Calculated properties

ScAlB2N4 [P3m1] | rev-vdW-DF2 | mean atomic volume: 8.7 Å³ per atom
CaMnIrP2 [I-4m2] | SevenNet-0 (machine-learned potential) | mean atomic volume: 15.4 Å³ per atom
fcc titanium, +3% equibiaxial strain in (110) | EAM (force field) | mean atomic volume: 18.6 Å³ per atom; vs measured: unstrained Ti (P63/mmc): volume 17.64 Å³/atom (diffraction)
InSbTe3 [Immm] | MACE-MPA-0 (machine-learned potential) | mean atomic volume: 32.5 Å³ per atom
ScBiO3 [P6_3/mmc] | DFT (PBE) | mean atomic volume: 15.8 Å³ per atom; vs measured: ScBiO3 (C2): volume 13.73 Å³/atom (diffraction)
Nb2CGe [R-3m] | SevenNet-0 (machine-learned potential) | mean atomic volume: 14.7 Å³ per atom
GaAlN2 [P3m1] | DFT (PBEsol) | mean atomic volume: 10.9 Å³ per atom
Fe3RhN [Pm-3m], +1.6% equibiaxial strain in (111) | DFT (r2SCAN) (remark: doubtful) | mean atomic volume: 11.4 Å³ per atom
cubic SrNbO3, -1.5% equibiaxial strain in (001) | DFT (PBE) | mean atomic volume: 13.1 Å³ per atom; vs measured: unstrained SrNbO3 (Pnma): volume 13.07 Å³/atom (diffraction)
Al2TaNbO8 [Pnc2], +1.5% equibiaxial strain in (100) | DFT (PBEsol) | mean atomic volume: 10.2 Å³ per atom
cubic perovskite calcium titanate, under 2.5 GPa | BLYP | mean atomic volume: 11.9 Å³ per atom; vs measured: CaTiO3 (Pnma) at ambient pressure: volume 11.18 Å³/atom (298 K, diffraction)
TiGeO4 [Pmn21] | DFT (PBEsol) | mean atomic volume: 9.9 Å³ per atom
GaAlB2N4 [P3m1], +0.75% equibiaxial strain in (0001) | MACE-MPA-0 (machine-learned potential) | mean atomic volume: 8.5 Å³ per atom
InGa2Al2P5 [Imm2], -2.4% equibiaxial strain in (010) | DFT (LDA) | mean atomic volume: 20.2 Å³ per atom
ScGaN2 [P3m1] | PET-MAD-S 1.6 (machine-learned potential) | mean atomic volume: 12.9 Å³ per atom
Pb [Fm-3m] | PET-OMat-S (machine-learned potential) | mean atomic volume: 32.5 Å³ per atom; vs measured: volume 30.33 Å³/atom (diffraction)
MgAl [P4/mmm] | vdW-DF-cx | mean atomic volume: 19.1 Å³ per atom
MgPbSe2 [P3m1] | PET-OMat-S (machine-learned potential) | mean atomic volume: 33.1 Å³ per atom
Mg5HgO6 [Cmmm], under 5 GPa | SevenNet-0 (machine-learned potential) | mean atomic volume: 10.5 Å³ per atom
Ti2CN [P4/mmm], -1% uniaxial strain along [100] | DFT (PBE) | mean atomic volume: 9.8 Å³ per atom
RuNiAl3 [I4mm], under 5 GPa | PET-OMat-S (machine-learned potential) | mean atomic volume: 12.9 Å³ per atom
Si2GeO6 [C222], +3% biaxial strain in the (100) plane | rigid-ion Morse (force field) | mean atomic volume: 15.3 Å³ per atom
GaB3N2P2 [Cm], -1% biaxial strain in the (001) plane | PBE+D3(BJ) | mean atomic volume: 10.8 Å³ per atom
Mo2TiN3 [P-6m2] | DFT (r2SCAN) | mean atomic volume: 10.0 Å³ per atom
niobium disulfide [R-3m] | DFT (LDA) | mean atomic volume: 18.5 Å³ per atom
Hf2Ni2Sn [P4/mbm], +1.5% uniaxial strain parallel to [100] | PET-MAD-S 1.6 (machine-learned potential) | mean atomic volume: 16.7 Å³ per atom
Ag3ClBr2 [P-3m1] | DFT (r2SCAN) | mean atomic volume: 23.2 Å³ per atom
Sn7Si5 [P3m1], at 1 GPa | DFT (PBE) | mean atomic volume: 29.1 Å³ per atom
MgZnSe2 [R3m] | PET-OMAD-S (machine-learned potential) | mean atomic volume: 24.2 Å³ per atom
SnPb4Ge5 [I-4] | PET-OMAD-S (machine-learned potential) | mean atomic volume: 31.0 Å³ per atom
GeSi3C4 [Cm] | DFT (PBE) | mean atomic volume: 11.4 Å³ per atom
MgPbO2 [P4/nmm] | rev-vdW-DF2 | mean atomic volume: 18.3 Å³ per atom